We ran HSE06 on HfTiO4 in I-4m2 and found that its calculated Eg^dir is 3.997 eV.
Experiment gives bulk SiC (3C, F-43m) a smallest direct gap of 6.0 eV (298 K). When the (10-10) surface of 4H-SiC in P63mc (5.3 Å film, hydrogen-capped) is calculated with PBE0@PBE, the calculated Eg^dir is 4.882 eV.
Experimentally, bulk HgSe (F-43m) has a band gap of 0.0 eV (zero-gap material). We ran PBEsol on the (110) surface of zinc-blende HgSe in F-43m (8.7 Å film) and found that its calculated Eg^dir is 0.536 eV.
In the lab, bulk HfO2 (phase not stated) shows a smallest direct gap of 5.9 eV. When rutile hafnia(110) surface (10.4 Å slab) is calculated with r²SCAN+rVV10, the calculated Eg^dir is 3.408 eV.
When SnSeS in Imma is calculated with HSE06@PBE, the calculated Eg^dir is 1.057 eV.
Experimentally, bulk InP (sphalerite, F-43m) has a band gap of 1.35 eV (at Γ). We ran PBE on the (110) surface of zinc-blende InP in F-43m (4.2 Å film) and found that its calculated Eg^dir is 1.827 eV.
When Sc2Ge2Se5 in P-3m1 is calculated with HSE06, the calculated Eg^dir is 1.246 eV.
We ran rev-vdW-DF2 on a 2D slab of In2TeSe in Cm (1-layer slab) and found that its calculated Eg^dir is 1.440 eV.
We ran PBEsol on InAl2N2As(11-20) surface in P3m1 (7.0 Å slab) (remark: doubtful: the gap is so narrow that the bands may be crossed or inverted) and found that its calculated Eg^dir is 0.177 eV.
When GaAlNP(11-20) surface in P3m1 (3.5 Å slab) is calculated with r2SCAN, the calculated Eg^dir is 2.903 eV.
Experiment gives WO3 (P21/c) a smallest direct gap of 3.5 eV (direct optical gap, photoelectrochemical). When tetragonal WO3 in P4/ncc is calculated with HSE06@PBE, the calculated Eg^dir is 2.728 eV.
When ZrGeTe4 in Cmc2_1 is calculated with HSE06 (remark: doubtful: the step to a band edge, which was taken from another method's bands, may not hold here), the calculated Eg^dir is 0.689 eV.
When a sheet of Bi2Sb2Te5Se in Cm (2 layers) is calculated with HSE06, the calculated Eg^dir is 0.739 eV.
We ran HSE06+D3(BJ) on Ga3Al2P5(11-20) surface in R3m (7.8 Å slab) and found that its calculated Eg^dir is 2.382 eV.
We ran HSE06@PBE on a 2D slab of Ga2SeS in R3m (2-layer) and found that its calculated Eg^dir is 2.499 eV.
When Mg2SnSiN4(100) surface in I-4 (4.7 Å slab) is calculated with PW91, the calculated Eg^dir is 0.867 eV.
As measured, bulk Al2O3 (α (corundum), R-3c) has a band gap of 9.0 eV (approximate value). We ran HSE06@PBE on the (10-11) facet of corundum (aluminum oxide) (7.9 Å slab) and found that its calculated Eg^dir is 5.551 eV.
When the (010) surface of SnGe4Se2Te3 in Cm (6.2 Å film) is calculated with HSE06@PBE (remark: doubtful), the calculated Eg^dir is 0.883 eV.
When cubic rubidium selenide(110) surface (17.2 Å slab) is calculated with r2SCAN, the calculated Eg^dir is 2.064 eV.
When a (110) film of ScInN2 (about 9 Å thick ({100} on the underlying cubic axes)) is calculated with r2SCAN, the calculated Eg^dir is 1.014 eV.
We ran HSE06 on MgZn4SSe4(11-20) surface in R3m (4.0 Å slab) and found that its calculated Eg^dir is 3.525 eV.
When the (010) surface of InGa4P5 in Cm (5.8 Å film) is calculated with r2SCAN (remark: doubtful: two programs disagree under PBEsol), the calculated Eg^dir is 1.076 eV.
In the lab, bulk RbGeCl3 (P21/m) shows an optical gap of 3.9 eV (powder, UV-visible absorption edge). We ran HSE06@PBE on the (100) facet of rubidium germanium chloride (RbGeCl3) in P2_1/m (10.9 Å slab) and found that its calculated Eg^dir is 4.768 eV.
We ran LDA on InGaAsP(11-20) surface in P3m1 (8.3 Å slab) and found that its calculated Eg^dir is 1.251 eV.